{"compound": "(110)-oriented K2AgBi surface", "space_group": "#63", "system": "top layer K, then Bi, from the bulk band edges", "method": "HSE06", "electron affinity [eV]": 1.6}
{"compound": "wurtzite GaN", "system": "Ca_Ga–P_N pair", "method": "HSE06", "remark": "Ca_Ga–P_N can rearrange into a lower defect", "metastable transition level above valence band (+4/+3) [eV]": 0.47, "metastable transition level below conduction band (+4/+3) [eV]": 2.72, "metastable transition level above valence band (+3/+2) [eV]": 0.51, "metastable transition level below conduction band (+3/+2) [eV]": 2.68, "metastable transition level above valence band (+2/+1) [eV]": 0.17, "metastable transition level below conduction band (+2/+1) [eV]": 3.03}
{"compound": "perovskite CaTiO3", "space_group": "#62", "system": "point defect F_O, on the 4c site with fractional coordinates (0.48, 0.25, 0.58)", "method": "r2SCAN with HSE06 band edges", "remark": "further charges may be stable; By its imaginary polar vibration the perfect crystal would distort at 0 K, and these numbers are for the undistorted form", "transition level above valence band (+1/0) [eV]": 3.92, "transition level below conduction band (+1/0) [eV]": 0.00}
{"compound": "(100)-oriented Sr2Fe3O3Se2 surface", "space_group": "#55", "system": "top layer Fe, then O, from the bulk band edges", "method": "r²SCAN", "electron affinity [eV]": 2.5}
{"compound": "(001)-oriented Nb2O2F3 surface", "space_group": "#15", "system": "top layer F, then O, from the bulk band edges", "method": "r²SCAN", "electron affinity [eV]": 3.9}
{"compound": "L12 TiPt3", "space_group": "#221", "system": "dilute Al impurity", "method": "r²SCAN", "remark": "it replaces Ti; with a chemical potential of -3.2 eV for the replaced atom", "heat of solution from its element [eV]": -2.88}
{"compound": "BiZn2VO6", "space_group": "P-1", "system": "neutral O vacancy, site 2i at 0.14 0.66 0.62, O-rich", "method": "r²SCAN", "defect formation energy [eV]": 4.2}
{"compound": "Hf3Cu4Si4", "space_group": "Immm", "system": "(121) surface, ending in Cu over Si", "method": "r²SCAN", "work function [eV]": 4.4}
{"compound": "w-AlN", "system": "S_N–Zr_Al pair", "method": "PBE0", "binding energy (positive if they attract) (S_N(+1) + Zr_Al(+1) → S_N–Zr_Al(+2)) [eV]": -0.74, "binding energy (positive if they attract) (S_N(+1) + Zr_Al(0) → S_N–Zr_Al(+1)) [eV]": 0.38, "binding energy (positive if they attract) (S_N(+1) + Zr_Al(-1) → S_N–Zr_Al(0)) [eV]": 1.26, "binding energy (positive if they attract) (S_N(0) + Zr_Al(-1) → S_N–Zr_Al(-1)) [eV]": 1.00}
{"compound": "(10-1)-oriented Ca5Al2Si3O14 surface", "space_group": "#15", "system": "top layer Si, then CaO, from the bulk band edges", "method": "HSE06", "ionization energy [eV]": 6.5}
{"compound": "PbS3", "space_group": "P21/m", "system": "(102) surface, ending in Pb (out of PbS) over S (out of PbS) and S", "method": "r2SCAN+rVV10", "theoretical gap at face [eV]": 0.36}
{"compound": "(10-11)-oriented YRh5 surface", "space_group": "#191", "system": "top layer half a layer of Rh, then Rh and Rh", "method": "r²SCAN", "work function [eV]": 4.5}
{"compound": "zinc blende GaAs", "space_group": "#216", "system": "point defect Sn_As", "method": "r2SCAN with HSE06 band edges", "emission width at 300 K (electron capture at charge 0) [eV]": 0.20}
{"compound": "Na3Sn2ClF6", "space_group": "#167", "system": "point defect H_i", "method": "r2SCAN with HSE06 band edges", "emission width at 300 K (hole capture at charge 0) [eV]": 0.65}
{"compound": "BaAlNbO5", "space_group": "#15", "system": "point defect Si_Al", "method": "r2SCAN with HSE06 band edges", "remark": "further charges may be stable", "zero phonon line (hole capture at charge 0) [eV]": 3.86, "relaxation energy (hole capture at charge 0) [eV]": 0.72, "mean phonon energy (hole capture at charge 0) [meV]": 91, "lower bound on the Huang Rhys factor (hole capture at charge 0)": 7.9, "classical barrier to nonradiative capture (hole capture at charge 0) [eV]": 3.39, "emission peak if radiative (hole capture at charge 0) [eV]": 3.13}
{"compound": "hexagonal La2O3", "system": "Al_La–Hf_La pair", "method": "r²SCAN", "binding energy (positive if they attract) (Al_La(0) + Hf_La(+1) → Al_La–Hf_La(+1)) [eV]": 0.40}
{"compound": "Y3Rh2Si3", "space_group": "Cmcm", "system": "(001) surface, ending in YSi over Y and, on the other side, ending in Y over Rh", "method": "r²SCAN", "mean surface energy [J/m²]": 1.31, "mean tensile surface stress averaged over directions [N/m]": 1.3}
{"compound": "(10-11)-oriented P3-NaVS2 surface", "system": "top layer S, then V and, on the other side, top layer S, then Na and V", "method": "r²SCAN", "mean surface energy [J/m²]": 0.57, "mean tensile surface stress averaged over directions [N/m]": 0.0}
{"compound": "(141)-oriented Ca3Si2As4 surface", "space_group": "#14", "system": "top layer 3 Si, then Si, from the bulk band edges", "method": "r²SCAN", "electron affinity [eV]": 3.2}
{"compound": "(100)-oriented Na3CoO3 surface", "space_group": "#2", "system": "top layer Na, then Co, from the bulk band edges", "method": "r2SCAN+U", "electron affinity [eV]": 1.9}
{"compound": "hexagonal BaAl2O4", "space_group": "#173", "method": "r²SCAN", "volume [Å³/atom]": 15, "observed": "volume = 14.95 Å³/atom (diffraction)"}
{"compound": "(001)-oriented Ag2RuO2F4 surface", "space_group": "#12", "system": "top layer O, then Ag", "method": "r2SCAN+rVV10", "outer atoms move out from slab middle (O) [Å]": -0.29}
{"compound": "(311)-oriented Lu2ZnO4 surface", "space_group": "#12", "system": "top layer ZnO (out of ZnO4), then 3 O (out of ZnO4) and 2 Lu, from the bulk band edges", "method": "HSE06", "electron affinity [eV]": 2.4}
{"compound": "(010)-oriented Hf3TiO8 surface", "space_group": "#2", "system": "top layer 2 O, then 2 O and 2 Hf", "method": "r²SCAN", "filled surface states above valence top [eV]": 0.21, "tensile surface stress averaged over directions [N/m]": 2.7}